First-principles data

With HSE06+D3, we obtain for As4S3 (Pnma) a calculated band gap of 2.50 eV.
Calculations on Li2Cs2GeO4 (P-1, No. 2) with HSE yield a calculated band gap of 5.32 eV.
With DD-r²SCANH with spin-orbit coupling, we obtain for W2BiAgO8 (C2/m, No. 12) a calculated band gap of 3.95 eV.
Calculations on Mg2Ge3O8 (C2/m, No. 12) with HSE yield a calculated band gap of 5.28 eV.
With HSE, we obtain for Sn3Ru2 (Pbcn, No. 60) a calculated band gap of 0.16 eV.
With DD-r²SCANH with spin-orbit coupling, we obtain for AgCd2InS4 (Cm) a calculated band gap of 1.59 eV.
Calculations on IrLa3 (Pnma, No. 62) with r²SCAN yield a calculated band gap of 0.00 eV.
With HSE, we obtain for α-ZnP2 (P43212, No. 96) a calculated band gap of 2.13 eV. Measurements on it find a band gap of 2.1 eV (single crystal, indirect gap).